{"compound": "ordered Sn0.25Si0.75C", "space_group": "P-43m", "system": "gallium substitutional on silicon, 1 in 12", "method": "DFT (PBEsol)", "unit-cell edge length a [Å]": 4.541, "ΔV_atom/V_atom [%]": 1.202}
{"compound": "diamond-cubic Ge", "space_group": "Fd-3m", "measured": "a = 5.657 Å (300 K), density = 5.32 g/cm³ (fcc, 293 K)", "method": "DFT (PBEsol)", "unit-cell edge length a [Å]": 5.676, "mass per unit volume [g/cm^3]": 5.276, "⟨dNN⟩ [Å]": 2.458, "average bond length from Ge to its 4 closest atoms [Å]": 2.458}
{"compound": "ordered Ga1.5Al0.5O3", "space_group": "R3", "method": "DFT (PBE)", "unit-cell edge length a [Å]": 5.001, "lattice constant c [Å]": 13.51}
{"compound": "fcc Ir", "space_group": "Fm-3m", "measured": "a = 3.84 Å (fcc, 298 K), density = 22420 kg/m³ (at STP)", "method": "DFT (PBE)", "unit-cell edge length a [Å]": 3.873, "mass per unit volume [g/cm^3]": 21.97, "⟨dNN⟩ [Å]": 2.739, "shortest interatomic distance [Å]": 2.739}
{"compound": "Al5 As4 Ga1 Sb2", "space_group": "P1", "system": "zinc substitutional on aluminum (site 3 of 5), 1 in 10", "method": "DFT (PBEsol)", "unit-cell edge length a [Å]": 4.038, "cell parameter along the b axis [Å]": 7.221, "lattice constant c [Å]": 10.95, "average bond length at the dopant site (4 nearest neighbors) [Å]": 2.463, "ΔV_atom/V_atom [%]": -0.630}
{"compound": "Ag2GeS3", "space_group": "Cmc21", "measured": "a = 11.788, b = 7.075, c = 6.343 Å (300 K, synchrotron powder XRD, on the paper's own axes), density = 4.828 g/cm³ (orthorhombic, calculated from lattice parameters, X-ray)", "method": "DFT (PBE)", "unit-cell edge length a [Å]": 11.97, "cell parameter along the b axis [Å]": 7.047, "lattice constant c [Å]": 6.543, "mass per unit volume [g/cm^3]": 4.628, "⟨dNN⟩ [Å]": 2.341, "shortest interatomic distance [Å]": 2.214}
{"compound": "SnPtS4", "space_group": "P-3m1", "system": "Bi substituting for Sn, under +2% of biaxial strain in the (0001) plane, 1 in 4", "method": "PBE+D3(BJ)", "unit-cell edge length a [Å]": 3.687, "lattice constant c [Å]": 10.20, "average bond length at the dopant site (6 nearest neighbors) [Å]": 2.715, "ΔV_atom/V_atom [%]": -1.216}
{"compound": "MoN", "space_group": "P63/mmc", "system": "W substituting for Mo (site 1 of 2), 1 in 16", "method": "DFT-LDA", "unit-cell edge length a [Å]": 2.823, "lattice constant c [Å]": 11.26, "average bond length at the dopant site (6 nearest neighbors) [Å]": 2.112, "ΔV_atom/V_atom [%]": 0.181}
{"compound": "Ga2 N1 P1", "space_group": "P3m1", "method": "DFT (PBE)", "unit-cell edge length a [Å]": 3.553, "lattice constant c [Å]": 5.902, "mass per unit volume [g/cm^3]": 4.745, "⟨dNN⟩ [Å]": 2.090, "shortest interatomic distance [Å]": 1.979}
{"compound": "Ge1 Pd1 Pt3 Si3", "space_group": "Pm", "method": "DFT (PBEsol)", "unit-cell edge length a [Å]": 5.600, "cell parameter along the b axis [Å]": 3.606, "lattice constant c [Å]": 5.992}
{"compound": "caesium chloride (CsCl)", "space_group": "Pm-3m", "measured": "a = 4.123 Å, density = 3.988 g/cm³ (single crystal, 298 K)", "method": "DFT-LDA", "unit-cell edge length a [Å]": 3.975, "mass per unit volume [g/cm^3]": 4.451, "⟨dNN⟩ [Å]": 3.443, "shortest interatomic distance [Å]": 3.443}
{"compound": "Al6 Ga1 N8 Sc1", "space_group": "C2/m", "system": "carbon substitutional on nitrogen (next to 4 Al and 2 Ga), 12.5% C", "method": "DFT (PBEsol)", "unit-cell edge length a [Å]": 9.298, "cell parameter along the b axis [Å]": 4.163, "lattice constant c [Å]": 8.302, "average bond length at the dopant site (6 nearest neighbors) [Å]": 2.071, "ΔV_atom/V_atom [%]": 1.670}